Simulation summary

At the r²SCAN level, SrB2C2 (I4/mcm, no. 140) shows a density of 3.73 g/cm³, an energy above competing phases of -33 meV/atom and a cohesive energy of 6.26 eV/atom. At the r²SCAN level, CoFe4 (I4/mmm, no. 139) shows a volume of 11.5 Å³ per atom. At the r²SCAN+U level, NaDyTi2O6 (Pmn21) (remark: 4f levels left out) shows a computed least direct gap of 3.12 eV. At the HSE06 level, wurtzite zinc sulfide shows a computed band gap of 3.44 eV. Experiment gives it a band gap of 3.91 eV (2H, 2 K, gap at Gamma). At the r²SCAN level, a (11-20)-oriented AlZnPSe surface (R3m, no. 160) shows a surface energy of 0.72 J/m². According to r²SCAN with spin-orbit coupling, ThPtTe2 (P3m1, no. 156) has a band gap with spin-orbit coupling in r2SCAN of 0.28 eV. At the HSE06 level, β-silicon nitride shows a formation energy of -1.19 eV per atom. In experiments on it, the formation enthalpy is -828 kJ/mol, or -1.226 eV/atom (powder, 298.15 K, fluorine combustion calorimetry). At the r²SCAN level, Cr23C6-type Fe23B6 (Fm-3m, no. 225) shows a largest atomic moment of 3.08 μB, a magnetisation of 2.21 T, a size of the spin polarisation at Fermi level of 37 % and a lead of parallel spins over the best other order of 51 meV per magnetic atom. When it is measured, the saturation magnetisation is 1.7 T (298 K). According to r²SCAN, FeScGe (P-62m, no. 189) has a formation energy of -0.58 eV per atom. At the HSE06 level, Ca3(TeO3)2Br2 (C2/m) shows a computed band gap of 4.62 eV. According to r²SCAN+DMFT at 600 K with a fixed double counting, paramagnetic, Mn3Ni5 (Cmmm) has a paramagnet's gap by DMFT of 0.0 eV, an instantaneous local moment by DMFT of 3.439 μB and a lasting local moment by DMFT of 3.19 μB. According to rev-vdW-DF2, chlorofluoromethane (P21, no. 4) has a formation energy of -0.64 eV per atom.